crystal & space group & observed & theory & volume [Å³/atom] \\
\hline
CO2 & #154 & CO2 (Pa-3): volume = 14.82 Å³/atom (150 K, diffraction) & PBEsol & 7.2 \\